DFT results

compound	space group	case	theory	remark	result	observed
Heusler MgNi₂In	Fm3̄m	+0.75% (001) biaxial strain	MACE-MPA-0 (machine-learned potential)	-	total energy per atom referenced to zero strain 0.465 meV atom⁻¹; average in-plane stress (tensile positive) 0.680 GPa	-
h-TiAl₂	-	-3.6% (001) biaxial strain	DFT (PBE)	-	near-Fermi-level density of states (DOS, window half-width ≈ 0.2 eV) 0.409 states/eV per atom; total energy per atom referenced to zero strain 30.08 meV atom⁻¹; average in-plane stress (tensile positive) -8.944 GPa	-
cubic LaPbAlTiO₆	F4̄3m	-	DFT (PBEsol)	-	Poisson's ratio ν_H in the Hill approximation 0.264; speed of sound (longitudinal, polycrystalline) 6.757 km s⁻¹; transverse sound velocity v_t of the polycrystalline aggregate 3.828 km s⁻¹; θ_D from elastic constants 563.5 K	-
trigonal Zn₂SeTe	P3m1	-	MACE-MPA-0 (machine-learned potential)	-	modulus of rigidity (Hill average) 21.70 GPa; Young's modulus (Voigt–Reuss–Hill average) 56.68 GPa; c11 79.69 GPa; c12 38.82 GPa; c13 26.36 GPa; c33 95.38 GPa	-
trigonal indium aluminum phosphide (InAlP₂)	P3m1	+2% (112̄0) biaxial strain	DFT (PBEsol)	-	out-of-plane strain normal to (112̄0) -1.328 %	-
rhombohedral Al₂PSb	R3m	-1% (0001) biaxial strain	DFT (PBEsol)	-	total energy per atom referenced to zero strain 2.169 meV atom⁻¹; average in-plane stress (tensile positive) -1.415 GPa	-
Mn3GaN	Pm-3m	+1.6% biaxial strain in the (001) plane	DFT (r2SCAN)	-	net magnetic moment μ 1.7 Bohr magnetons per atom	-
tetragonal chromium manganese gallium nitride (CrMn₂GaN)	P4/mmm	-	rSCAN	doubtful	calculated band gap E_g 0.0 eV	-
cubic tungsten oxide (WO₃)	Pm3̄m	-1% (001) biaxial strain	PBE0@PBE	-	calculated band gap E_g 2.8 eV	WO3 (P21/c): band gap 2.7 eV (n-type)
MnFe2Co2Ni7	P-4m2	-	vdW-DF-cx	-	heat of formation -0.1 eV atom⁻¹	-
γ-CuCl	-	R3m starting geometry	DFT (r2SCAN)	doubtful: it includes the strain energy of another functional's geometry	total energy per atom referenced to the wurtzite (B4) structure -0.86 meV atom⁻¹	-
Co2PdSi6	P-3m1	-	MS2	-	near-Fermi-level density of states (DOS, window half-width ≈ 0.2 eV) 0.248 states/eV per atom	-
B2 MgY	Pm3̄m	-	DFT (PBE)	-	atomic volume 27 A^3/atom	volume 27.20 Å³/atom (diffraction)
cubic mercury iron aluminum selenide (HgFeAl₄Se₈)	F4̄3m	+0.75% (001) biaxial strain	PET-OMat-S+D3(BJ) (machine-learned potential)	-	atomic volume 22 A^3/atom	-
trigonal SnSiGe₂	P3m1	+2% (0001) biaxial strain	DFT-LDA	-	atomic volume 25 A^3/atom	-
monoclinic Sn₂GeP₄	P2₁/m	-	DFT (PBE)	-	calculated band gap E_g 0.0 eV	-
MnFeNi2	P4/mmm	-	DFT (PBE)	-	atomic volume 12 A^3/atom	-
trigonal Te	P3₁21	+3.6% biaxial strain in (0001), no Poisson relaxation	DFT-LDA	-	total energy per atom referenced to zero strain 14.28 meV atom⁻¹; average in-plane stress (tensile positive) 2.085 GPa	-
rhombohedral Zr₅C₂O₃	R3̄m	-	DFT (PBEsol)	-	near-Fermi-level density of states (DOS, window half-width ≈ 0.2 eV) 0.408 states/eV per atom	-
Cd2AsI	R3m	-	DFT (PBEsol)	-	atomic volume 33 A^3/atom	-
monoclinic ZrTiSi₂O₈	Pm	-	DFT (PBEsol)	doubtful	electron effective mass 2.47 m_e	-
hexagonal lead telluride (PbTe)	P6₃/mmc	-4.5% (0001) biaxial strain	DFT (PBE)	without LO-TO splitting	ω_max(Γ) 109 cm^-1	unstrained PbTe (rocksalt, Fm-3m): highest zone-centre phonon 25.81 cm⁻¹ (single crystal, 100 K, inelastic neutron scattering)
hexagonal SbVSe₄	P6̄m2	-	MS2	-	near-Fermi-level density of states (DOS, window half-width ≈ 0.2 eV) 0.324 states/eV per atom; spin polarization ratio near the Fermi energy 23.06 %; largest atomic spin magnetic moment 1.169 Bohr magnetons	-
Na6CSe	P-6m2	-	PET-MAD-S 1.6 (machine-learned potential)	-	softest optical mode frequency at q = 0 (negative if unstable) -132.8 cm^-1	-